DFT results

At the hybrid DFT (HSE06) level, Ba3GeO [#74] shows a volume of 31.0 Å³ per atom. According to DFT-LDA, dimagnesium silicate [#227] (uniaxially strained by -1.5% along [111]) has a volume of 9.0 Å³ per atom. In experiments on unstrained Mg2SiO4 (Fd-3m), the volume is 9.36 Å³/atom (diffraction). According to hybrid DFT (HSE06), cobalt distannide [#140] has a volume of 17.7 Å³ per atom. Experiment gives CoSn2 (I4/mcm) a volume of 18.42 Å³/atom (diffraction). According to WC, zinc-blende magnesium telluride (-2% isotropic strain within the (111) plane) has a volume of 32.6 Å³ per atom. As measured, unstrained MgTe (P63mc) has a volume of 33.00 Å³/atom (diffraction). According to EAM (force field), WPd4 [R-3m] has a volume of 15.5 Å³ per atom. At the SevenNet-0 (machine-learned potential) level, KPF6 [R-3] shows a volume of 14.2 Å³ per atom. Experiment gives KPF6 (Pa-3) a volume of 14.32 Å³/atom (diffraction). According to DFT (PBEsol), NaGaGeBrCl5 [#1] has a volume of 25.4 Å³ per atom. According to DFT (PBEsol), Li2CdPbBr6 [#146] has a volume of 27.0 Å³ per atom. According to DFT-LDA, Cd2Hg2ZnSe5 [#44] has a volume of 25.9 Å³ per atom. At the PET-OMat-S (machine-learned potential) level, IrGe2 [P6/mmm] shows a volume of 16.4 Å³ per atom. At the DFT (r2SCAN) level, Sr2MnO2Cl2 [I4/mmm] (+0.8% uniaxial strain along [001]) shows a volume of 18.7 Å³ per atom. According to DFT (PBEsol), TiAgAl5 [#123] has a volume of 16.8 Å³ per atom.